First-principles data

- Co4GeSi3 (R3), -2.4% biaxial strain in the (10-10) plane: PBE computed E_gap 0.00 eV
- EuMg2Bi2 (#164), +2.4% biaxial strain in the (0001) plane, other dimensions held: r2SCAN density of states within about 0.2 eV of the Fermi energy 0.557 states/eV per atom, spin polarisation in the vicinity of the Fermi level 99.58 %, largest local magnetic moment (spin contribution) 6.597 Bohr magnetons
- cubic double perovskite barium magnesium tungstate, -4.5% uniaxial strain along [001], other dimensions held: PBE strain energy 21.24 meV per atom, stress along the uniaxial loading direction (positive for tension) -11.70 GPa
- columbite-type tin dioxide: PBEsol elastic-constant Debye temperature TD 497.2 K [lab value: SnO2 (P42/mnm): Debye temperature 555 K (single crystal, from elastic constants, from ultrasonic elastic constants)]
- ordered HgS0.875Se0.125 (#156): MACE-MPA-0 (machine-learned potential) volume per atom 27.6 Å^3/atom
- quartz-type boron phosphate, +3% biaxial strain in the (0001) plane, other dimensions held: PBEsol strain energy 8.327 meV per atom, mean biaxial stress (tension positive) 4.963 GPa
- ordered Si0.5Ge0.5 (#51), +3.6% uniaxial strain along [001], other dimensions held: PBE mean nearest-neighbour (NN) spacing 2.433 Å, shortest Ge nearest-neighbour distance 2.453 Å, longest Ge–neighbour distance in the first coordination sphere 2.497 Å
- NbTa2O6 (#164), +1.2% biaxial strain in the (0001) plane: revPBE density of states within about 0.2 eV of the Fermi energy 0.501 states/eV per atom
- B4PSb3 (#8): PET-OMAD-S (machine-learned potential) volume per atom 16.1 Å^3/atom
- MnCoGa2 (#139), -0.75% uniaxial strain along [001]: PBE net magnetization 0.00 μB/atom [lab value: unstrained MnCoGa2 (Fm-3m): saturation moment per atom 0.335 μB (5 K, magnetometry)]
- In2Mn2O7 (#227), spins alternating (001) planes: PBEsol computed E_gap 0.55 eV
- BaPbTi2O6 (#44), -1.5% biaxial strain in the (001) plane: PBE volume per atom 13.0 Å^3/atom
- magnesium oxide (#136), +2% uniaxial strain along [001]: LAK volume per atom 12.4 Å^3/atom [lab value: unstrained MgO (Fm-3m): volume 9.35 Å³/atom (300 K, diffraction)]
- YCuOS (#25), +0.8% biaxial strain in the (001) plane: PBEsol (remark: without LO-TO splitting) maximum zone-center phonon frequency (no LO-TO splitting) 461 1/cm
- PbNbO3 (#221): PBE mass density 8.483 g/cm3, mean nearest-neighbour (NN) spacing 2.211 Å, lattice parameter along the a axis 4.084 Å, avg. NN distance at the Pb site (12 neighbors) 2.888 Å
- yttrium orthoaluminate (#155), +2.4% uniaxial strain along [1-100], other dimensions held: PBEsol strain energy 6.190 meV per atom, stress along the uniaxial loading direction (positive for tension) 7.129 GPa